| compound | space group | method | mean atomic volume [Å³/atom] | observed |
|---|---|---|---|---|
| tetragonal Li2SO4 | I-42d | DFT (PBE) | 11.0 | Li2SO4 (P21/c): volume 11.70 Å³/atom (diffraction) |